{"compound": "B1 FK", "method": "HSE", "calculated minimum direct band gap [eV]": 8.10, "experiment": "band gap = 10.5 eV"}
{"compound": "corundum-type Mg4O9Ta2", "method": "RPBE", "average volume per atom [Å³/atom]": 11.4, "experiment": "volume = 10.82 Å³/atom (diffraction)"}
{"compound": "Eu3In2P4", "space_group": "Pnnm, #58", "method": "vdW-DF3-opt2", "average volume per atom [Å³/atom]": 24.3, "experiment": "volume = 25.59 Å³/atom (90 K, diffraction)"}
{"compound": "jeppeite (K2Ti6O13)", "space_group": "C2/m", "method": "HSE", "average volume per atom [Å³/atom]": 12.6, "experiment": "volume = 12.73 Å³/atom (diffraction)"}
{"compound": "La5Si3", "space_group": "I4/mcm", "method": "MS2", "cell length a [angstrom]": 7.982, "length of lattice vector c [angstrom]": 13.725, "experiment": "a = 7.976, c = 14.107 Å (diffraction)"}
{"compound": "BFe2O12P3", "space_group": "P6_3/m, #176", "method": "r2SCAN+U", "cell length a [angstrom]": 8.037, "length of lattice vector c [angstrom]": 7.440, "experiment": "a = 8.031, c = 7.409 Å (hexagonal)"}
{"compound": "TlPbI3", "space_group": "Cmcm", "method": "vdW-DF2", "average volume per atom [Å³/atom]": 46.5, "experiment": "volume = 40.81 Å³/atom (diffraction)"}
{"compound": "B3 AlP", "method": "GGA-PBE", "cell length a [angstrom]": 5.509, "experiment": "a = 5.451 Å (cubic)"}
{"compound": "spinel CdCr2O4", "space_group": "Fd-3m, #227", "method": "LAK", "spin magnetic moment of Cr [μ_B]": 2.51}
{"compound": "cubic O3Sc2", "method": "HSE", "ΔEf [eV per atom]": -3.75, "experiment": "formation enthalpy = -455.4 kcal/mol (298 K)"}
{"compound": "Sr", "space_group": "Fm-3m, #225", "method": "revPBE", "cell length a [angstrom]": 6.126, "experiment": "a = 6.08 Å (fcc)"}
{"compound": "fcc Cu", "method": "PBE+D3", "cell length a [angstrom]": 3.563, "experiment": "a = 3.615 Å (fcc)"}
{"compound": "double perovskite Ba2EuO6Sb", "method": "HSE06+D3", "average volume per atom [Å³/atom]": 14.9, "experiment": "volume = 15.29 Å³/atom (diffraction)"}
{"compound": "O2Sb", "space_group": "Pna2_1, #33", "method": "HSE", "cell length a [angstrom]": 5.459, "cell length b [angstrom]": 4.843, "length of lattice vector c [angstrom]": 11.837, "experiment": "a = 5.444, b = 4.809, c = 11.769 Å (cervantite (orthorhombic), 300 K, powder XRD full-profile refinement, on the paper's own axes)"}
{"compound": "B2Ni3O6", "space_group": "Pnnm, #58", "method": "r2SCAN+rVV10, with HSE06's ε∞", "total (electronic + ionic) dielectric constant": 7.1}
{"compound": "α-Zn3P2", "space_group": "P42/nmc", "method": "PET-MAD (a learned potential that was trained on r2SCAN), at its own relaxed structure and not DFT's", "ΔEf [eV per atom]": -0.29, "experiment": "formation enthalpy = -160 kJ/mol (298 K, thermochemical tables)"}